Calculated properties

We ran PBE0 on Y<sub>2</sub>GeBr<sub>2</sub> (space group R-3m) and found that its computed minimum direct band gap is 1.673 eV.

We ran PBEsol on PbTl<sub>2</sub>HgCl<sub>4</sub> (space group C2/m) (-3% biaxial strain in the (100) plane) and found that its computed minimum direct band gap is 2.149 eV.

When ordered Cd<sub>0.5</sub>Mg<sub>0.5</sub>S<sub>0.75</sub>Se<sub>0.25</sub> (space group Pmm2) (at 1 GPa) is calculated with HSE06, the computed minimum direct band gap is 2.875 eV.

When ordered Sn<sub>0.25</sub>Si<sub>0.75</sub> (space group P-4m2) (+3% uniaxial strain along [100]) is calculated with evGW0@r²SCAN, the computed minimum direct band gap is 0.703 eV.

We ran HISS on ordered In<sub>0.2</sub>Ga<sub>0.6</sub>Al<sub>0.2</sub>N (space group R3m) (-0.8% biaxial strain in the (0001) plane) and found that its computed minimum direct band gap is 2.847 eV, its strain energy is 2.141 meV per atom and its ⟨σ<sub>∥</sub>⟩ (tension positive) is -3.704 GPa.

When Sn<sub>3</sub>BaTe<sub>4</sub> (space group Cmmm) is calculated with MS0, the computed minimum direct band gap is 0.367 eV.

When Zn<sub>2</sub>SrF<sub>6</sub> (space group P-31m) (-1% uniaxial strain along [1-100]) is calculated with PBEsol, the computed minimum direct band gap is 4.808 eV.

We ran rev-vdW-DF2 on WSTe (space group R3m) (at 4.5 GPa) and found that its computed minimum direct band gap is 1.372 eV.

When AuAgCl6 (space group R-3) is calculated with HISS, the computed minimum direct band gap is 2.222 eV.

When NaBeSb (space group P63/mmc) is calculated with HSE06, the computed minimum direct band gap is 2.115 eV.

When YInGe2O7 (space group C2) (+2% biaxial strain in the (001) plane, other dimensions held) is calculated with LDA, the computed minimum direct band gap is 2.609 eV.

When AlGaBeTe<sub>4</sub> (space group I-4) (+0.8% biaxial strain in the (001) plane) is calculated with evGW0@r²SCAN, the computed minimum direct band gap is 2.650 eV.

When ThNI (space group P4/nmm) is calculated with LDA+SOC, the computed minimum direct band gap is 2.081 eV.

We ran evGW0@r²SCAN on wurtzite beryllium monoxide (+2% uniaxial strain along [1-100], other dimensions held) and found that its computed minimum direct band gap is 10.94 eV. Experimentally, unstrained BeO (wurtzite, P63mc) has a band gap of 10.59 eV.

When InAl3AsSb3 (space group Cm) (at 1 GPa) is calculated with QSGW, the computed minimum direct band gap is 1.454 eV.

We ran r2SCAN on tin(IV) oxide (space group I4/m) (on the lattice of PbO2) and found that its computed minimum direct band gap is 1.623 eV. Experimentally, unstrained SnO2 (P42/mnm) has a band gap of 3.6 eV (300 K, optical).